ordered CdS0.5Te0.5 [P3m1], +2% (0001) biaxial strain | r2SCAN meta-GGA | V/N: 30.8 Å³ per atom
Ru2P [Pnma] | DFT (PBEsol) | unit-cell parameter a: 5.826 Å | lattice parameter b: 3.836 Å | lattice constant c: 6.928 Å | calculated density: 9.999 g/cc | ⟨dNN⟩: 2.271 Å | shortest Ru–neighbor distance in the first coordination shell: 2.258 Å [experimental value: a = 5.902, b = 3.859, c = 6.896 Å (diffraction, on the paper's own axes), density 9.855 g/cm³ (x-ray)]
ordered Ge0.875Sn0.125 [Amm2] | SevenNet-l3i5 (machine-learned potential) | V/N: 25.1 Å³ per atom
GST-124 [I-4m2], pressure: 4 GPa | PET-OMat-S (machine-learned potential) | V/N: 29.8 Å³ per atom
B2 RuAl [Pm-3m], on the lattice of RuSi | PET-OMat-S (machine-learned potential) | longitudinal wave speed cL in a polycrystal: 7.106 km s⁻¹ | isotropic aggregate VS: 3.792 km s⁻¹ | elastic-constant Debye temperature TD: 541.2 K
NbZr2HfO8 [Pmm2], uniaxial [100] strain of -3% | DFT (PBE) | energy difference ΔE with respect to the unstrained lattice: 7.595 meV atom⁻¹ | uniaxial stress (tension positive): -7.379 GPa
Zn3Cu2O5 [R3m] | SevenNet-l3i5 (machine-learned potential) | VRH shear modulus G: 15.48 GPa | E_VRH: 44.64 GPa | elastic tensor component C11: 174.5 GPa | elastic tensor component C12: 121.5 GPa | elastic tensor component C13: 99.06 GPa | elastic tensor component C33: 159.6 GPa
TiLaKO4 [I4mm] | SevenNet-l3i5 (machine-learned potential) | minimum optical phonon frequency ω_min at the Γ point (imaginary modes negative): -55.43 cm-1
ordered Ba0.5Sr0.5ZrO3 [Fm-3m], fixed BaSrTi2O6 cell | DFT (PBE) | calculated band gap: 3.55 eV
ZnY2P2Br2 [R3m], fixed Y2CdP2Br2 cell | DFT (PBE) (remark: doubtful: the gap is so narrow that the bands may be inverted) | average electron effective mass: 0.22 m0
RbCuInN2 [P-4m2] | DFT (PBEsol) (remark: doubtful: it includes the strain energy of another functional's geometry) | formation energy: 0.45 eV per atom
Zr2TaC3 [P-6m2] | DFT (PBEsol) | V/N: 14.2 Å³ per atom
lithium formate monohydrate (LiCH3O3), -1% (001) biaxial strain | HSE06@PBE | calculated band gap: 7.21 eV
indium(II) selenide, two-dimensional crystal, in-plane strain: +2.4%, biaxial | HSE06 hybrid DFT | electron affinity χ: 4.54 eV
CoFeLa2O6 [P-1], uniaxial [100] strain of +4.5% | MACE-MPA-0 (machine-learned potential) | energy difference ΔE with respect to the unstrained lattice: 2.852 meV atom⁻¹ | uniaxial stress (tension positive): 2.825 GPa
GaBeCo2 [Fm-3m], fixed Co2MnGa cell | DFT (PBE) | average electron speed at the Fermi level: 3.981 10⁵ m/s | largest on-site spin moment: 0.000 μ_B
In2Ga2AlP5 [R3m] | HSE06 hybrid DFT | calculated smallest valence-to-conduction band gap at the same k-point: 1.823 eV
marcasite iron disulphide [Pnnm], -1.5% (001) biaxial strain | DFT (PBE) (remark: without LO-TO splitting) | ω_max(Γ): 474 cm-1 [experimental value: unstrained FeS2 (Pnnm): highest zone-centre phonon 455 cm⁻¹ (Raman scattering)]
ordered Ta0.5Nb0.5Si [R-3m] | MACE-MPA-0 (machine-learned potential) | elastic tensor component C44: 159.7 GPa | Hill-averaged Poisson ratio: 0.181 | longitudinal wave speed cL in a polycrystal: 5.357 km s⁻¹ | isotropic aggregate VS: 3.344 km s⁻¹ | elastic-constant Debye temperature TD: 431.2 K
HfTe2I2, two-dimensional crystal | r2SCAN+SOC (remark: doubtful: it includes the strain energy of another functional's geometry) | formation energy: -0.84 eV per atom
VNb2HfO8 [Cmmm], uniaxial [001] strain of +0.8% | DFT (PBEsol) | unit-cell parameter a: 6.644 Å | lattice parameter b: 6.737 Å | lattice constant c: 6.125 Å | calculated density: 6.581 g/cc | ⟨dNN⟩: 2.007 Å | shortest O–neighbor distance in the first coordination shell: 1.986 Å
4H-carborundum, uniaxial [1-100] strain of +2.4%, laterally clamped | DFT (PBEsol) (remark: without LO-TO splitting) | ω_max(Γ): 893 cm-1 [experimental value: unstrained SiC (3-layer polytype, F-43m): highest zone-centre phonon 795 cm⁻¹ (Raman)]
chalcopyrite AgGaSe2 [I-42d], +4.5% biaxial strain in the (001) plane | HSE06@PBE | calculated band gap: 1.17 eV [experimental value: unstrained AgGaSe2 (I-42d): band gap 1.79 eV (single crystal, 80 K, optical absorption edge)]
O3-type sodium thiochromite [R-3m] | DFT (PBE) | largest on-site spin moment: 2.725 μ_B [experimental value: ordered moment 3 μB (O3-type layered, rhombohedral, for Cr, quoted experimental value)]